linnaeite (Co3S4): theory against experiment

Formation energy. Measurements give -358.99 kJ/mol, or -0.53152 eV/atom (formation enthalpy, 298 K). Calculations give -0.602 eV/atom with MS2, -0.562 eV/atom with r2SCAN+rVV10, -0.532 eV/atom with optB86b-vdW, -0.445 eV/atom with PET-OMat-S (machine-learned potential), -0.715 eV/atom with LDA, -0.625 eV/atom with HSE06, -0.541 eV/atom with r2SCAN, -0.54 eV/atom with rev-vdW-DF2, -0.442 eV/atom with PBE, -0.348 eV/atom with revPBE, -0.57 eV/atom with PBEsol, -0.478 eV/atom with rVV10, -0.635 eV/atom with PBE0 and -0.555 eV/atom with vdW-DF3-opt2.

Lattice constant a. In the lab it is 9.401 Å (linnaeite, spinel type, 298 K, X-ray diffraction), 9.404 Å (linnaeite), 9.399 Å (cubic) and 9.42 Å (H1_1 (spinel type), diffraction). Calculations give 9.255 Å with r2SCAN, 9.148 Å with PBEsol, 9.289 Å with PBE, 9.406 Å with r2SCAN+D4, 9.323 Å with OFR2, 9.553 Å with PBE0, 9.246 Å with optB86b-vdW, 9.321 Å with revTPSS, 9.404 Å with revPBE, 9.599 Å with PBE+U, 9.255 Å with rev-vdW-DF2, 9.068 Å with LDA, 9.425 Å with rVV10 and 9.554 Å with HSE06.

Density. In the lab it is 4.86 g/cm³ (linneite, cubic) and 4.8 g/cm³ (linnaeite). Calculations give 4.86 g/cm³ with r2SCAN+rVV10, 5.293 g/cm³ with PBEsol, 4.78 g/cm³ with BEEF-vdW, 4.81 g/cm³ with r2SCAN and 5.055 g/cm³ with PBE.

Volume. Experiment gives 14.91 Å³/atom (diffraction) and 14.84 Å³/atom (diffraction). Calculations give 14.3 Å³/atom with PET-OMat (a learned potential that was trained on PBE), at its own relaxed structure and not DFT's, 13.42 Å³/atom with LDA, 16.2 Å³/atom with LAK, 15.57 Å³/atom with HSE06, 15.39 Å³/atom with r2SCANh, 16.47 Å³/atom with vdW-DF2, 15.01 Å³/atom with HSE06+D3, 15.57 Å³/atom with PBE0, 14.31 Å³/atom with PBE, 15.14 Å³/atom with r2SCAN-L, 14.85 Å³/atom with revPBE, 13.67 Å³/atom with PBEsol, 14.37 Å³/atom with SevenNet-0 (machine-learned potential) and 14.09 Å³/atom with vdW-DF3-opt2.